Compound; Space group; Functional; Formation energy [eV per atom]; experiment
Zr₂Co; I4/mcm, tetragonal; HSEsol; -0.1; formation enthalpy = -79.19 kJ/mol (298 K, direct synthesis calorimetry)
tetradymite-type Sb₂Te₂Se; -; vdW-DF-cx; -0.2; -